Computed values

wurtzite zinc selenide, (101̄0) slab, 10.4 Å thick layer by GLLB-SC => theoretical smallest direct gap 3.050 eV; vs experiment: bulk ZnSe (wurtzite, P63mc): band gap 2.79 eV (300 K, direct, light polarized normal to c, photoconductivity)
ZrTiSi4 [Pm] by PBE => average volume per atom 15.6 A^3/atom
BiSbSeTe₂, neutral Bi vacancy defect (next to 4 Se and 2 Te) in a sheet, 20-atom supercell by PBEsol (remark: doubtful) => E_vac − EF 5.32 eV
TiSiO4 [Cmmm], neutral Ti vacancy, 24-atom cell by rev-vdW-DF2 (remark: doubtful: the moment doesn't fit the electron count, so bands are partly filled on this k-mesh) => net μ_spin per cell 3.002 μ_B, maximum spin magnetic moment on a single atom 0.567 μ_B
B4SbAs3 [P-43m] by PBE => highest phonon frequency at q = 0 for the cell used in the calculation 724.8 cm^-1, mixing energy relative to BAs and BSb in the F4̄3m structure 50.75 meV per atom
TaNbC₂, (101̄0)-oriented film, roughly 8 Å in thickness, outermost C sites occupied by P by PBE => E_vac − EF 4.95 eV
monoclinic lanthanum tantalate by PBEsol => a-axis lattice constant 7.627 Å, cell parameter along the b axis 5.530 Å, cell length c 7.786 Å; vs experiment: a = 7.701, b = 5.561 Å (monoclinic P21/c, ceramic, powder XRD, on the paper's own axes)
MnSeO₃ (manganese selenite) [Pnma, orthorhombic], (100) slab, 6.0 Å thick layer by PBEsol (remark: not the ground state) => specific surface energy 0.44 J m⁻²
CuI [P3m1] by PBE+D3 => average volume per atom 27.3 A^3/atom; vs experiment: CuI (F-43m): volume 29.08 Å³/atom (diffraction)
Ta₂WMoC₄ [C2, monoclinic], S substitutional on C (next to 2 Mo, 3 Ta and 1 W), 1 out of 12 by PBE => DOS near EF (about ±0.4 eV) 0.435 states/eV per atom
K₂ClI [R3̄m, rhombohedral], (112̄0) slab, 9.1 Å thick layer by HSE06@PBE => ionisation energy 6.03 eV
Hf₂TiSe₆ [R3̄, rhombohedral], atomically thin sheet, 2 monolayers by PBE+D3(BJ) (remark: doubtful) => DOS near EF (about ±0.2 eV) 0.103 states/eV per atom
RbCOF3 [P21/c], N substituting for O, 1 in 4 by HSEsol => theoretical widest band gap in the vicinity of the Fermi level 3.384 eV, theoretical E_LUMO − E_HOMO 2.837 eV, net μ_spin per cell 1 μ_B, maximum spin magnetic moment on a single atom 0.585 μ_B
LiFe2ZnAs2 [Pmma], (110) surface, 5.8 Å film by PBEsol (remark: doubtful) => mean nearest-neighbour distance 2.367 Å, height difference between the highest and lowest nuclei in the film 5.087 Å, closest atom–atom distance 2.239 Å
In₃Ga₄AlP₈ [Pm, monoclinic] by PBE => a-axis lattice constant 6.961 Å, cell parameter along the b axis 4.008 Å, cell length c 13.30 Å
Sb₂Se₃ (antimony selenide) [Pnma, orthorhombic] by r2SCAN+D3(BJ) (remark: doubtful: the k-points may have missed a band edge, or a crossing of bands) => average electron effective mass 0.55 m₀; vs experiment: electron mass 2.2 m_e